Computed values

crystal  space group  case  measured  theory  remark  result
HgMg5S4Te2  R3  -  -  DFT-r2SCAN  -  electron effective mass 0.29 m_e
Heusler ZrAu2In  Fm-3m  -  volume 19.05 Å³/atom (diffraction)  AM05  -  volume 19 Å³/atom
CaGa3Al4  P4/mmm  -  -  DFT-r2SCAN  -  density of states within about 0.2 eV of the Fermi level 0.247 states/eV per atom
Hf2AlN3  Immm  -  -  HISS  -  volume 11 Å³/atom
Hf2SnSSe5  P3m1  -  -  HSE06+D3(BJ)  -  formation energy -1.2 eV/atom
ReNi8  I4/mmm  -  -  MACE-MPA-0 (machine-learned potential)  -  shear modulus (Hill average) 107.7 GPa; Young's modulus (Hill average) 279.4 GPa; elastic constant C11 391.2 GPa; elastic constant C12 105.6 GPa; elastic constant C13 183.7 GPa; elastic constant C33 340.9 GPa
Nb3Au2  I4/mmm  +2.4% (001) biaxial strain, out-of-plane dimension fixed  -  DFT-HSE06  without LO-TO splitting  highest zone-center phonon 241 cm-1
CaFe2SiP  I4mm  -  -  r2SCAN-L  -  density of states within about 0.2 eV of the Fermi level 0.791 states/eV per atom
Y2ScCu3O6  C2/m  -  -  vdW-DF2  -  computed smallest direct gap 2.812 eV
Ga4NAs2P  P3m1  -  -  DFT-r2SCAN  -  volume 19 Å³/atom
IrIn6  P4/mmm  biaxially strained by -1% in the (001) plane  -  DFT-HSE06  -  computed band gap 0.0 eV
ordered Mg0.5Zn0.5BeS2  P-42m  biaxially strained by +2% in the (001) plane  -  rSCAN  -  energy relative to the unstrained cell 4.621 meV/atom; mean in-plane stress, positive in tension 2.122 GPa
W7Ir  Pm-3  -  -  DFT-PBEsol  -  volume 16 Å³/atom
ordered GaP0.25Sb0.75  Cm  -2.4% (001) biaxial strain, out-of-plane dimension fixed  -  DFT-PBEsol  without LO-TO splitting  highest zone-center phonon 340 cm-1
ScTiSnN  P-3m1  -  -  DFT-PBEsol  -  resistivity at 300 K 19 μΩ cm
CaSn2O5  Cmcm  -  -  DFT-PBEsol  -  volume 14 Å³/atom
Ge2C3  R3m  -  -  PET-MAD-S 1.6 (machine-learned potential)  -  lowest optical phonon at the zone centre (negative if imaginary) 107.0 cm⁻¹
CuAl7  C2/m  -  -  TM  -  density of states within about 0.2 eV of the Fermi level 0.376 states/eV per atom
SrAgZn2In  Imm2  -  -  AM05  -  density of states within about 0.2 eV of the Fermi level 0.526 states/eV per atom
TaFeCoPb  F-43m  -  -  DFT-HSE06  -  magnetic moment 0.7 μB/atom
Rb2AuBr  R-3m  -  -  SG4  -  computed band gap 2.8 eV
ordered Hf0.75Zr0.25N  Pmm2  constrained to the Hf3TiN4 lattice  -  DFT-HSE06  -  computed band gap 0.0 eV
HfO2  Pca2_1  biaxially strained by -1% in the (100) plane  -  DFT-PBEsol  -  energy relative to the unstrained cell 2.940 meV/atom; mean in-plane stress, positive in tension -4.264 GPa
LiAlSe2  I-42d  -  LiAlSe2 (Pna21): band gap 3.6 eV (powder, optical band gap)  DFT-HSE06  -  computed band gap 4.0 eV
CaInICl2  Cmc21  -  -  DFT-r2SCAN  -  electron effective mass 1.66 m_e
Sc3Pt2Sn3  P-62m  -  -  PET-OMat-S (machine-learned potential)  -  shear modulus (Hill average) 41.95 GPa; Young's modulus (Hill average) 108.7 GPa; elastic constant C11 149.5 GPa; elastic constant C12 57.97 GPa; elastic constant C13 70.84 GPa; elastic constant C33 108.0 GPa
MgSc2HfN4  P2/m  [100] axis strained uniaxially by +2%  -  PET-OMAD-S (machine-learned potential)  -  energy relative to the unstrained cell 5.068 meV/atom; uniaxial stress, positive in tension 7.231 GPa
LiMgPtAs  F-43m  -  -  PET-MAD-S 1.6 (machine-learned potential)  without LO-TO splitting  highest zone-center phonon 340 cm-1
CsAuZnTe2  Cmme  -  -  DFT-r2SCAN  -  computed smallest direct gap 2.223 eV
BaMn2As2O  P4/mmm  -  -  PBEsol+DMFT  -  largest lasting moment of a d shell in the paramagnet 3.678 μB; largest instantaneous moment of a d shell 3.839 μB
NaBC  P63/mmc  -  -  TASK  -  computed smallest direct gap 1.997 eV
Zr4TiCu  P4/mmm  -  -  DFT-PBEsol  -  formation energy 0.0 eV/atom